Al₃P₂As (C222, no. 21) / LAK (remark: doubtful: it includes the strain energy of another functional's geometry) / formation energy -0.69 eV/atom
NaLiZn₃Te₄ (P-43m, no. 215) / GGA-PBEsol (remark: doubtful) / mean electronic relative permittivity 8.143
LaBiOSe₂ (P4/nmm, no. 129), (100) face, 8.2 Å thin film / HSE06@PBE / calculated band gap 1.52 eV
K3TaNb2O9 (Amm2), neutral H interstitial, 30-atom cell / SCAN (remark: doubtful) / net spin moment of the cell 0.170 μB / largest spin moment on one atom 0.034 μB
Si₄GeC₃ (P-43m, no. 215) / SCAN (remark: doubtful) / density of states within about 0.4 eV of the Fermi level 0.097 states/eV per atom
Al₅GaSb₆ (Cm, no. 8), (010) face, 6.6 Å thin film / PBE+D3(BJ) / electron affinity 4.57 eV
SO6I2 (C2/c), sheet, 1 layer / PBE+D3(BJ) / electron affinity 5.26 eV
Si₃CGe₂ (Cm, no. 8) / r²SCAN / lattice constant a 13.63 Å / lattice constant b 3.602 Å / lattice constant c 8.609 Å
Ti₂HfVGe₄Si₄ (C222, no. 21) / PET-MAD-S 1.6 (machine-learned potential) / formation energy -0.38 eV/atom
Al₂BP₃ (I-4m2, no. 119), (100) face, 5.4 Å thin film / PBE+D3 (remark: doubtful: it includes the strain energy of another functional's geometry) / surface energy 1.20 J/m2
Cu3Au-type Au₃Li, (111) face, 9.2 Å thin film / GGA-PBE (remark: doubtful) / density of states within about 0.2 eV of the Fermi level 0.289 states/eV per atom
LiMoO3 (R-3c) / GGA-PBEsol / volume 10.3 Å³/atom
BiSb₃Te₆ (Pm, no. 6), freestanding sheet, 2L / r2SCAN+rVV10 / calculated smallest direct gap 0.561 eV; vs lab value: bulk BiSb3Te6 (alloy, R-3m): band gap = 0.17 eV (FTIR absorption edge)
W2Se3S (Cm), sheet, 1 layer / r²SCAN (remark: doubtful: it includes the strain energy of another functional's geometry) / formation energy -0.66 eV/atom
SnPtS₄ (P2/m, no. 10) / LDA (VWN) / hole mass (harmonic mean over directions) 0.451 m_e
Ba₂FeNbO₆ (Pmm2, no. 25) / RPBE (remark: not the ground state) / density of states within about 0.4 eV of the Fermi level 0.193 states/eV per atom / spin polarisation near the Fermi level -47.59 % / largest spin moment on one atom 3.490 μB
WCoB (Pnma, no. 62) / GGA-PBE / calculated band gap 0.00 eV
rock-salt AlN, (001) face, 10.1 Å thin film / LDA / ionization energy 5.07 eV; vs lab value: AlN (P63mc): ionisation energy = 9.5 eV (air-exposed epitaxial film, unchanged after sputter and anneal, synchrotron ARUPS)
In₆SbAs₂P₃ (P31m, no. 157) / r2SCAN+rVV10 / volume 27.7 Å³/atom
Ti₃Pb (P6₃/mmc, no. 194), (0001) face, 4.7 Å thin film / GGA-PBEsol / work function 4.23 eV
SrMg₄Ti (P-6m2, no. 187), neutral missing strontium atom (V_Sr), cell size N_atoms = 36 / LDA / spin polarisation near the Fermi level -4.97 % / largest spin moment on one atom 0.651 μB
HfPtGe₂ (Pmn2₁, no. 31), (100) face, 3.9 Å thin film / GGA-PBE / electron affinity 4.07 eV
Cr₂TiS₄ (C2/m, no. 12), (001) face, 15.8 Å thin film / GGA-PBEsol / mean distance to the nearest neighbour 2.326 Å / distance between the film's outermost nuclei 13.30 Å / shortest distance between two atoms 2.172 Å
alpha-GeSe (Pnma, no. 62), freestanding sheet, 2L / rev-vdW-DF2 / ionization energy 4.71 eV; vs lab value: GeSe (orthorhombic (GeS-type, Pnma)): ionisation energy = 5.47 eV (photoemission)
MgTaNbO₆ (P-42₁m, no. 113), molybdenum-on-niobium substitution (Mo_Nb), 1 of 4 replaced / r²SCAN / substitution energy 3.29 eV
Mg₂Cd₂S₂TeSe (Pm, no. 6) / GGA-PBEsol / mean distance from Cd to its 4 nearest neighbours 2.630 Å / mean distance from Mg to its 4 nearest neighbours 2.565 Å
Cd2TeSe (P-4m2) / HSE06@PBE / calculated widest gap near the Fermi level 1.213 eV / calculated gap between filled and empty levels 1.213 eV
ScBi₂SbTe₆ (Cm, no. 8), freestanding sheet, 1-layer / HSE06 (remark: doubtful) / ionization energy 5.30 eV
ScInO₃ (R3c, no. 161) / r²SCAN / mean electron effective mass 0.40 m_e
MgCdZn₂S₄ (R3m, no. 160), gallium-on-zinc substitution (Ga_Zn) (site 2 of 2), 1 of 8 replaced / GGA-PBE / lattice constant a 3.994 Å / lattice constant c 39.24 Å / mean distance from the doped site to its 4 nearest neighbours 2.485 Å / change in volume per atom 1.461 %
SnC (P63mc), (10-10) surface, 9.2 Å film, hydrogen-capped / GGA-PBE / electron affinity 2.75 eV
LaNiBN (P4/nmm), (001) surface, 22.1 Å film / PET-OMat-S (machine-learned potential) / surface energy 0.74 J/m2